DFT results

formula  symmetry  system  experiment  functional  volume [Å³ per atom]
W2GaC  R3m  +1.2% biaxial strain in the (0001) plane  -  rMS-RPBEl  13.2
cubic sodium antimonide  Fm-3m  -  Na3Sb (P63/mmc): volume 29.48 Å³/atom (diffraction)  DFT-PBEsol  25.7